Simulation summary

According to LDA, Ge₂TeSe₆ (P3̄1m) (remark: doubtful: it includes the strain energy of another functional's geometry) has a formation energy from the elements of -0.09 eV per atom.
At the r2SCAN level, 4H-Ge (shear strain of +1.5% between the [0001] and [112̄0] directions) shows a minimum optical phonon frequency ω_min at the Γ point (imaginary modes negative) of 50.50 cm^-1.
At the GW (G0W0@HSE06) level, epsilon-InSe (P-6m2) shows a calculated energy band gap of 1.57 eV. In experiments on it, the band gap is 1.31 eV (4 K, near-band-edge photoluminescence peak).
At the r2SCAN level, the Sc-Pd-Cd compound ScPd₂Cd (Fm3̄m) shows a cell volume per atom of 17.3 Å^3/atom.
At the PET-OMat-S+D3(BJ) (machine-learned potential) level, Hg₆S₅Te (C2) shows an arithmetic mean of the Voigt and Reuss shear moduli of 12.76 GPa, an isotropic Young's modulus in the Voigt–Reuss–Hill (VRH) scheme of 35.35 GPa, an isotropic Poisson ratio (VRH) of 0.385, a longitudinal wave velocity of the polycrystalline aggregate of 3.004 km/s, a shear sound speed (polycrystalline) of 1.300 km/s and a θD^el of 145.2 K.
According to PBEsol, the Sc-Co-Al compound Sc₂Co₃Al (P6₃/mmc) (remark: without LO-TO splitting) has a highest optical phonon frequency at Γ of 393 cm^-1.
According to r2SCAN, lanthanum telluride (La₃Te₄) (I4̄3d) has a cell volume per atom of 32.8 Å^3/atom. In the lab, it shows a volume of 31.79 Å³/atom (diffraction).
According to r2SCAN, lead cadmium tin selenide (Pb₂Cd₂SnSe₅) (P1̄) (external pressure of 1 GPa) has an electron effective mass m* of 0.31 m0.
At the SOGGA level, zirconium vanadium antimonide (Zr₂VSb) (P4/mmm) shows a cell volume per atom of 19.3 Å^3/atom.
According to PBEsol, GaB₂P₂Sb (P3m1) has a bulk modulus K of 108 GPa.
At the PBE0@PBE level, tin magnesium fluoride (SnMg₂F₆) (P6̄2m) (+1% [0001] uniaxial strain, lateral dimensions fixed) shows a calculated direct band gap of 6.256 eV.
According to MACE-MPA-0 (machine-learned potential), the Fe-Ru compound FeRu₃ (Pmm2) has a minimum optical phonon frequency ω_min at the Γ point (imaginary modes negative) of 112.3 cm^-1.